At the rev-vdW-DF2 level, trigonal CuGeSb2S5 (P3m1, no. 156) shows a volume of 21 Å³/atom.
According to PET-MAD-S 1.6 (machine-learned potential), monoclinic ordered Ga0.75Al0.25As (Cm, no. 8) has a volume of 23 Å³/atom.
According to SevenNet-l3i5 (machine-learned potential), hexagonal Ag2Au (P63/mmc, no. 194) (at 6 GPa) has a volume of 18 Å³/atom.
According to r²SCAN, tetragonal Pb3ZrNb2O9 (P4/mmm, no. 123) has a volume of 14 Å³/atom.
According to SevenNet-l3i5 (machine-learned potential), body-centered cubic Sr has a volume of 52 Å³/atom. Experimentally, Sr (Fm-3m) has a volume of 56.32 Å³/atom (diffraction).
At the PET-OMAD-S (machine-learned potential) level, anatase (TiO2) (at 9 GPa) shows a volume of 11 Å³/atom. When TiO2 (I41/amd) at ambient pressure is measured, the volume is 11.36 Å³/atom (diffraction).
At the r²SCAN level, monoclinic ordered GeS0.5Te0.5 (Cm, no. 8) (at 4 GPa) shows a volume of 22 Å³/atom.
According to r²SCAN, double perovskite Sr2AlSbO6 has a volume of 12 Å³/atom.